DFT results

| Formula | Symmetry | lab value | Method | Atomic volume [Å³ per atom] |
|---|---|---|---|---|
| NaSrP | P-62m | - | r²SCAN+rVV10 | 25.1 |
| Zr2ZnN | Cmcm | - | DFT-r2SCAN | 15.6 |
| monoclinic SnGeS3 | P21/c | volume = 24.47 Å³/atom (diffraction) | r²SCAN+rVV10 | 24.5 |
| cubic Ba2HfSnO6 | Fm-3m | - | DFT-r2SCAN | 14.3 |
| CaFe3O(PO4)3 | P21/m | volume = 11.91 Å³/atom (293 K, diffraction) | r²SCAN+U | 12.0 |
| cubic Ba2SrSeO6 | Fm-3m | - | DFT-r2SCAN | 14.7 |
| monoclinic Sr2ZnSbN | P21/m | - | r²SCAN+rVV10 | 24.6 |
| monoclinic V2Cr2C3 | C2/m | - | DFT-r2SCAN | 9.8 |